DFT results

## tetragonal AgTlI2 (I4/mcm, tetragonal), external pressure of 3 GPa
r2SCAN results
average volume per atom: 30.9 A^3/atom
experimental value: AgTlI2 (I4/mcm) at ambient pressure: volume = 33.30 Å³/atom (diffraction)

## delta-AuSn
r2SCAN results
resistivity ρ at 300 K: 11.9 μΩ·cm
experimental value: resistivity = 10 μΩ cm (nickel arsenide structure, 298 K, approximate)

## cubic Si4C3Ge (P-43m, cubic), external pressure of 3 GPa
PET-OMAD-S (machine-learned potential) results
average volume per atom: 12.4 A^3/atom

## AlInF4 (C2/c)
r2SCAN results
average volume per atom: 13.4 A^3/atom

## trigonal Sr2H3Br (P-3m1, trigonal)
SOGGA results
average volume per atom: 17.2 A^3/atom

## monoclinic SrPb2O2Br2 (C2/m, monoclinic), lattice fixed to that of SrPb2O2Cl2
HSE06 results
calculated E_g: 3.21 eV

## trigonal Sn2PtS4Se2 (P3m1, trigonal)
HSE06+D3(BJ) results
calculated E_g: 0.84 eV

## Mn4Fe3Ni (Fmm2)
MACE-MPA-0 (machine-learned potential) results
average volume per atom: 10.7 A^3/atom

## monoclinic Pb3SSe2 (C2/c, monoclinic)
r2SCAN results
remark: doubtful
reciprocal of the direction-averaged inverse hole effective mass: 0.141 m₀

## cubic ZrNiCuAl (F-43m, cubic)
PBEsol results
remark: without LO-TO splitting
highest-frequency Γ mode without LO–TO splitting: 278 1/cm

## rhombohedral Ca2CdWO6 (R3, rhombohedral)
r2SCAN results
lowest zone-centre optic mode frequency (negative when imaginary): 123.9 1/cm
ε_∞ (isotropic average): 4.289
mean long-wavelength refractive index: 2.071
Δn (n_e − n_o): -0.033

## rhombohedral Zr6AlC (R-3, rhombohedral), lattice fixed to that of Zr6AlO
PBEsol results
resistivity ρ at 300 K: 109.6 μΩ·cm